Calculated properties

With PET-OMAD-S (machine-learned potential), we obtain for Ba2Mg2Ag2AlGa [Pm] a V/N of 28 Å³/atom.
With r2SCAN+SOC, we obtain for LaRhGa [P-62m] a near-Fermi-level density of states (DOS, window half-width ≈ 0.2 eV) of 0.799 states/eV per atom.
Calculations on CsCuS [Cmcm] with r2SCAN yield a calculated energy gap of 1.8 eV.
With BEEF-vdW, we obtain for Ta_Nb in TiNbGaC [P-6m2] (1 in 8) a ΔE_sub of 0.0 eV.
Calculations on Ru_Pd⁰ in ZrRuPdGa [I-4m2] (32-atom cell, from the pure elements) with HSE06 (remark: doubtful: it includes the strain energy of another functional's geometry) yield a formation energy of 0.1 eV.
Calculations on the Ra2AsI(11-20) surface [R-3m] (9.8 Å film) with HSE06 yield a calculated direct gap Eg,dir of 1.353 eV.
Calculations on the ZrSi2O6(001) surface [C2/c] (10.2 Å film) with HSE06 yield a calculated direct gap Eg,dir of 5.428 eV.
Calculations on Ga_Zn in CuZnAs [F-43m] (1 in 8) with HSE06 yield a ΔE_sub of 0.2 eV.
With optPBE-vdW, we obtain for Hg substituting for Ga in Ca4Ag2InGa [R-3m] (1 in 4) (remark: doubtful: it includes the strain energy of another functional's geometry) a ΔE_sub of -0.2 eV.
Calculations on ordered ZrS0.5SeTe0.5 [Cm] with TM (remark: doubtful: it includes the strain energy of another functional's geometry) yield an enthalpy of formation of -1.3 eV/atom.
With PBEsol, we obtain for SrNbO3 [Pnma] a V/N of 13 Å³/atom. As measured, SrNbO3 (Pnma) has a volume of 13.07 Å³/atom (diffraction).
Calculations on Pb7S3Se4 [C2/m] with HSE06 yield a shortest interatomic distance d_min of 2.978 Å.
Calculations on RhCo2NiAl4 [R-3m] with MACE-MPA-0 (machine-learned potential) yield a G_Hill of 88.78 GPa, a modulus of elasticity (Hill average) of 229.7 GPa, an elastic stiffness c11 of 321.6 GPa, an elastic stiffness c12 of 123.0 GPa, an elastic stiffness c13 of 107.2 GPa and an elastic stiffness c33 of 351.1 GPa.
With PET-MAD-S 1.6 (machine-learned potential), we obtain for the ScZrRuIn(110) surface [P4mm] (11.4 Å film) a surface energy γ of 1.4 J/m².
Calculations on Hf2PtS4Se2 [P3m1] with BEEF-vdW yield an incompressibility of 27 GPa.
With r2SCAN, we obtain for the Ta6NbCo6(10-11) surface [R-3m] (4.2 Å film) a net spin moment of 0.4 μB per atom.
With HSE06, we obtain for Va_Sb⁰ (site 3 of 3) in GaAl5As3Sb3 [Cm] (24-atom cell) (remark: doubtful) a net μ_spin per cell of 0.500 μ_B and a maximum spin magnetic moment on a single atom of 0.060 μ_B.
With r2SCAN, we obtain for Zn_Pt in Ir2Pt [Cmcm] (1 in 12) a length of lattice vector a of 3.861 Å, a unit-cell parameter b of 11.65 Å, a lattice parameter c of 3.869 Å, an average distance from the impurity site to the 12 nearest atoms of 2.721 Å and a change in average atomic volume of -0.329 %.
With HSE12s, we obtain for the Ba2LaAg6(10-10) surface [P6/mmm] (21.6 Å film) a calculated energy gap of 0.0 eV.
With PBEsol, we obtain for the CaAuBi2(100) surface [I4/mmm] (7.0 Å film) a surface energy γ of 0.6 J/m².
Calculations on Va_Se⁰ (next to 2 Ac, 3 Na and 1 Y) in Na2AcYSe4 [P2/m] (32-atom cell) with r2SCAN yield a net μ_spin per cell of 0.000 μ_B and a maximum spin magnetic moment on a single atom of 0.103 μ_B.
With HSE06, we obtain for Va_La⁰ (14-fold site) in La3Rh2In3 [P-1] (32-atom cell) a near-Fermi-level density of states (DOS, window half-width ≈ 0.4 eV) of 0.453 states/eV per atom.
Calculations on Al8NP7 [P-4m2] with LDA yield a calculated largest energy gap near the Fermi level of 0.789 eV and a calculated energy of the lowest unoccupied state relative to the highest occupied state of 0.789 eV.
With r2SCAN, we obtain for an atomically thin sheet of HfS2 an electron affinity χ of 5.0 eV.
Calculations on the (110) surface of Hf3TaRh2 [P4/mmm] (4.6 Å film) with r2SCAN+SOC yield a near-Fermi-level density of states (DOS, window half-width ≈ 0.2 eV) of 0.802 states/eV per atom.
Calculations on Cl_i⁰ in K2NaSbCl6 [R3] (30-atom cell, from the pure elements) with PBEsol yield a formation energy of 0.4 eV.
Calculations on CsRbHgF6 [P3m1] with optB86b-vdW (remark: doubtful: the average over energy may be far from the value at the Fermi level itself, and can even change the other way) yield a near-Fermi-level density of states (DOS, window half-width ≈ 0.4 eV) of 0.602 states/eV per atom.
With r2SCAN, we obtain for the (001) surface of SrCuInS3 [P21/m] (8.1 Å film) a calculated direct gap Eg,dir of 0.777 eV.
Calculations on the Ti2MoCu(110) surface [Fm-3m] (8.7 Å film) with PBEsol yield a near-Fermi-level density of states (DOS, window half-width ≈ 0.2 eV) of 0.988 states/eV per atom.
Calculations on P_i⁰ in Ca2GeP2 [Cmc2_1] (30-atom cell, from the pure elements) with r2SCAN+D3(BJ)-ATM yield a formation energy of 1.4 eV.
With r2SCAN, we obtain for Sb substituting for Se (site 2 of 3) in Ba6SSe5 [C2/m] (1 in 20) a ΔE_sub of 3.4 eV.
Calculations on Ni substituting for Pt (site 3 of 3) in Pt5Au [P4/mmm] (5% Ni) with HSE06 (remark: doubtful: the cells may be in different spin or electronic states, so their differences needn't come from the stated change) yield a near-Fermi-level density of states (DOS, window half-width ≈ 0.4 eV) of 0.576 states/eV per atom, a spin polarisation in the vicinity of the Fermi level of -40.99 % and a net μ_spin per cell of 11.34 μ_B.